DFT results

## VSbO₅ (P2₁/m)
r2SCAN+rVV10 results
cell volume per atom: 12 Å³/atom

## Al₂SnS₄ (I4)
r2SCAN+rVV10 results
cell volume per atom: 23 Å³/atom

## CsLi₃Si₄O₁₀ (C2/m)
HSE06 results
calculated smallest direct band-gap energy E_g,dir: 6.36 eV

## CsRbAg₂PdTe₃ (P2₁/m), (001) slab
RPBE results
remark: relaxed again to a c axis 7% longer than its try's
DFT (RPBE) adsorption energy for O*: 1.47 eV

## Nb₆O (P1̄)
r²SCAN results
formation enthalpy: -0.6 eV/atom

## Hf2V3N5 (C2/m)
r²SCAN results
bulk modulus K: 250 GPa

## Mn₃Ni₉Cd₈In (Pm), compare: mixture
BEEF-vdW results
formation energy calculated with the BEEF-vdW functional: 0.022 eV/atom
Bayesian error estimate for the energy of formation (BEEF-vdW): 0.061 eV/atom
spread in the energy relative to the mixture of competing phases: 19 meV atom⁻¹
fraction of the ensemble in which it is lower in energy than the mixture of competing phases: 0.00 %

## KNaCu₂Se₂ (P3̄m1)
HSE06 results
calculated smallest direct band-gap energy E_g,dir: 1.23 eV
calculated band gap including spin-orbit coupling: 1.18 eV
density: 4.30 g/cm^3
energy relative to competing phases: 0 meV atom⁻¹

## Zr₅Cd₄SnB₈ (R3m)
GGA-PBEsol results
average surface energy γ_avg of the Wulff particle: 1.32 J m⁻²
percentage of total facet area from the dominant form in the equilibrium morphology: 56 %
flatness of the crystal's equilibrium form: 3.1
Wulff shape elongation: 1
sphericity of the Wulff shape: 0.76
E_f of a 5 nm nanoparticle: -0.575 eV/atom

## Ba₃Ge₂Si₂Te (Cm)
r2SCAN+rVV10 results
cell volume per atom: 33 Å³/atom

## Cu₂Ga₃Al₃TeS₉ (P1)
r²SCAN results
cell volume per atom: 21 Å³/atom

## Nb₇V₈O₂₈(PO₄) (P1)
r2SCAN+U results
modulus of rigidity (G): 93 GPa
Young's modulus: 240 GPa

## NaBa₈Al₁₂SbO₂₄ (Pm3̄m)
DD-r2SCANH with spin-orbit coupling results
calculated band gap: 2.2 eV

## Rh₂In₃ (I4/mmm)
r2SCAN+rVV10 results
density: 10.38 g/cm^3
cohesive energy (E_coh): 4.27 eV/atom
total density of states (TDOS) at E_F: 0.527 per eV per atom

## pretulite (ScPO₄)
HSE06 results
calculated smallest direct band-gap energy E_g,dir: 6.99 eV

## Na2Ta5C6 (R-3m)
r²SCAN results
cell volume per atom: 13 Å³/atom

## SrHg2In (Cmcm)
r2SCAN+rVV10 results
cell volume per atom: 27 Å³/atom

## Li₃Ca₂PN₄ (C2/m)
HSEsol results
calculated smallest direct band-gap energy E_g,dir: 3.20 eV
density: 2.92 g/cm^3
energy relative to competing phases: 32 meV atom⁻¹

## VRu3Ir2 (Cmcm)
r²SCAN results
density: 15.02 g/cm^3
energy relative to competing phases: 11 meV atom⁻¹
cohesive energy (E_coh): 6.58 eV/atom
total density of states (TDOS) at E_F: 0.69 per eV per atom

## chalcopyrite BeCN2 (I-42d)
HSE06 with spin-orbit coupling results
offset of the lowest direct bandgap above the fundamental bandgap (HSE06 hybrid functional with spin–orbit interaction): 0.00 eV
decrease in the HSE06 bandgap on including SOC: 0.00 eV

## SrAu₂O₄ (I4₁/a)
HSEsol results
cell volume per atom: 14 Å³/atom
experimental value: volume 13.88 Å³/atom (diffraction)

## NdTaO4 (C2/c)
r²SCAN results
density: 8.11 g/cm^3
energy relative to competing phases: -61 meV atom⁻¹

## LiZn₂InSe₄ (Pmn2₁), Na at the Zn position
r2SCAN, against HSE06's band edges results
defect acceptor level above the valence band edge: 0.42 eV
distance of the deepest charge transition level from the closer band edge: 0.42 eV

## MgBeTe₂ (Pmc2₁)
r2SCAN+rVV10 results
modulus of rigidity (G): 21 GPa
Young's modulus: 55 GPa